First-principles data

Formula	Space group	Case	Theory	Remark	Result	measured
ScAlO<sub>3</sub> (scandium orthoaluminate)	Pna2<sub>1</sub>, No. 33	-	HSE06	-	phonon thermal conductivity in the direction of highest conductivity at 300 K from HSE06 Boltzmann transport calculations 6.13 W/(m·K)	-
LaGaTeO<sub>6</sub>	P312, No. 149	temperature: 300	HSE06	-	phonon thermal conductivity in the direction of highest conductivity at 300 K from HSE06 Boltzmann transport calculations 7.70 W/(m·K); direction-averaged LTC in the isotopically pure limit at 300 K (phonon BTE at the HSE06 level) 7.36 W/(m·K); four-phonon scattering rate normalized to the total rate for heat-carrying phonons at 300 K (BTE at the HSE06 level) 4.1 %; mean free path above which phonons carry half of the heat at 300 K (Boltzmann transport, HSE06) 33.3 nm; phonon thermal conductivity along a at 300 K from the BTE with HSE06 force constants 7.70 W/(m·K); lattice thermal conductivity along the b axis at 300 K from the Boltzmann transport equation with HSE06 7.70 W/(m·K)	-
CaFeN	P4/mmm, No. 123	temperature: 300	HSE06	without scattering by electrons or spins, k-mesh untested; metallic, and in good metals electrons carry most of the heat; the lattice part leaves out scattering by electrons, so may be too high	phonon thermal conductivity in the direction of highest conductivity at 300 K from HSE06 Boltzmann transport calculations 65.80 W/(m·K); direction-averaged LTC in the isotopically pure limit at 300 K (phonon BTE at the HSE06 level) 35.04 W/(m·K); phonon thermal conductivity along a at 300 K from the BTE with HSE06 force constants 16.22 W/(m·K); lattice thermal conductivity along the b axis at 300 K from the Boltzmann transport equation with HSE06 16.22 W/(m·K); lattice part of the thermal conductivity parallel to c at 300 K (Boltzmann transport theory, HSE06 hybrid DFT) 65.80 W/(m·K)	-
K<sub>4</sub>ZnMnV<sub>4</sub>O<sub>14</sub>	P-4, No. 81	temperature: 300	HSE06	without scattering by spins	phonon thermal conductivity in the direction of highest conductivity at 300 K from HSE06 Boltzmann transport calculations 0.92 W/(m·K); direction-averaged LTC in the isotopically pure limit at 300 K (phonon BTE at the HSE06 level) 0.77 W/(m·K); phonon thermal conductivity along a at 300 K from the BTE with HSE06 force constants 0.92 W/(m·K); lattice thermal conductivity along the b axis at 300 K from the Boltzmann transport equation with HSE06 0.92 W/(m·K); lattice part of the thermal conductivity parallel to c at 300 K (Boltzmann transport theory, HSE06 hybrid DFT) 0.47 W/(m·K)	-
rutile SnO2	P42/mnm	temperature: 300	HSE06	-	phonon thermal conductivity in the direction of highest conductivity at 300 K from HSE06 Boltzmann transport calculations 61.29 W/(m·K); direction-averaged LTC in the isotopically pure limit at 300 K (phonon BTE at the HSE06 level) 49.54 W/(m·K); four-phonon scattering rate normalized to the total rate for heat-carrying phonons at 300 K (BTE at the HSE06 level) 3.3 %; mean free path above which phonons carry half of the heat at 300 K (Boltzmann transport, HSE06) 83.6 nm; phonon thermal conductivity along a at 300 K from the BTE with HSE06 force constants 39.72 W/(m·K); lattice thermal conductivity along the b axis at 300 K from the Boltzmann transport equation with HSE06 39.72 W/(m·K)	thermal conductivity = 55 W/(m K) (rutile, in the basal plane)
cubic BaF2	Fm-3m	temperature: 300	HSE06	-	phonon thermal conductivity in the direction of highest conductivity at 300 K from HSE06 Boltzmann transport calculations 5.27 W/(m·K); direction-averaged LTC in the isotopically pure limit at 300 K (phonon BTE at the HSE06 level) 5.28 W/(m·K); four-phonon scattering rate normalized to the total rate for heat-carrying phonons at 300 K (BTE at the HSE06 level) 9.2 %; mean free path above which phonons carry half of the heat at 300 K (Boltzmann transport, HSE06) 32.3 nm; phonon thermal conductivity along a at 300 K from the BTE with HSE06 force constants 5.27 W/(m·K); lattice thermal conductivity along the b axis at 300 K from the Boltzmann transport equation with HSE06 5.27 W/(m·K)	thermal conductivity = 6.8 W/(m K) (300 K)
ThOs2P2	Pnma	temperature: 300	HSE06	-	phonon thermal conductivity in the direction of highest conductivity at 300 K from HSE06 Boltzmann transport calculations 15.22 W/(m·K); direction-averaged LTC in the isotopically pure limit at 300 K (phonon BTE at the HSE06 level) 12.90 W/(m·K); four-phonon scattering rate normalized to the total rate for heat-carrying phonons at 300 K (BTE at the HSE06 level) 4.8 %; mean free path above which phonons carry half of the heat at 300 K (Boltzmann transport, HSE06) 82.0 nm; phonon thermal conductivity along a at 300 K from the BTE with HSE06 force constants 11.89 W/(m·K); lattice thermal conductivity along the b axis at 300 K from the Boltzmann transport equation with HSE06 15.22 W/(m·K)	-
KGaAl<sub>2</sub>SnP<sub>4</sub>	P6<sub>3</sub>mc, No. 186	temperature: 300	HSE06	-	phonon thermal conductivity in the direction of highest conductivity at 300 K from HSE06 Boltzmann transport calculations 15.74 W/(m·K); direction-averaged LTC in the isotopically pure limit at 300 K (phonon BTE at the HSE06 level) 11.60 W/(m·K); four-phonon scattering rate normalized to the total rate for heat-carrying phonons at 300 K (BTE at the HSE06 level) 13.6 %; mean free path above which phonons carry half of the heat at 300 K (Boltzmann transport, HSE06) 36.6 nm; phonon thermal conductivity along a at 300 K from the BTE with HSE06 force constants 15.74 W/(m·K); lattice thermal conductivity along the b axis at 300 K from the Boltzmann transport equation with HSE06 15.74 W/(m·K)	-
SnGeSi<sub>4</sub>	P-3m1, No. 164	temperature: 300	HSE06	-	phonon thermal conductivity in the direction of highest conductivity at 300 K from HSE06 Boltzmann transport calculations 49.52 W/(m·K); direction-averaged LTC in the isotopically pure limit at 300 K (phonon BTE at the HSE06 level) 42.27 W/(m·K); four-phonon scattering rate normalized to the total rate for heat-carrying phonons at 300 K (BTE at the HSE06 level) 8.1 %; mean free path above which phonons carry half of the heat at 300 K (Boltzmann transport, HSE06) 124.5 nm; phonon thermal conductivity along a at 300 K from the BTE with HSE06 force constants 49.52 W/(m·K); lattice thermal conductivity along the b axis at 300 K from the Boltzmann transport equation with HSE06 49.52 W/(m·K)	-
GaAlF<sub>6</sub>	R32, No. 155	-	HSE06	-	phonon thermal conductivity in the direction of highest conductivity at 300 K from HSE06 Boltzmann transport calculations 7.20 W/(m·K)	-
Hf<sub>2</sub>Ti<sub>3</sub>GeO<sub>12</sub>	P-1, No. 2	temperature: 300	HSE06	-	phonon thermal conductivity in the direction of highest conductivity at 300 K from HSE06 Boltzmann transport calculations 3.61 W/(m·K); direction-averaged LTC in the isotopically pure limit at 300 K (phonon BTE at the HSE06 level) 2.79 W/(m·K); four-phonon scattering rate normalized to the total rate for heat-carrying phonons at 300 K (BTE at the HSE06 level) 7.0 %; mean free path above which phonons carry half of the heat at 300 K (Boltzmann transport, HSE06) 9.6 nm; phonon thermal conductivity along a at 300 K from the BTE with HSE06 force constants 2.31 W/(m·K); lattice thermal conductivity along the b axis at 300 K from the Boltzmann transport equation with HSE06 3.61 W/(m·K)	-
pucherite (bismuth vanadium tetraoxide)	-	temperature: 300	HSE06	-	phonon thermal conductivity in the direction of highest conductivity at 300 K from HSE06 Boltzmann transport calculations 1.57 W/(m·K); direction-averaged LTC in the isotopically pure limit at 300 K (phonon BTE at the HSE06 level) 1.20 W/(m·K); four-phonon scattering rate normalized to the total rate for heat-carrying phonons at 300 K (BTE at the HSE06 level) 24.0 %; mean free path above which phonons carry half of the heat at 300 K (Boltzmann transport, HSE06) 0.8 nm; phonon thermal conductivity along a at 300 K from the BTE with HSE06 force constants 1.57 W/(m·K); lattice thermal conductivity along the b axis at 300 K from the Boltzmann transport equation with HSE06 1.36 W/(m·K)	BiVO4 (C2/c): thermal conductivity = 1.74 W/(m K) (polycrystal, 96% dense, 295 K, laser flash diffusivity with DSC heat capacity)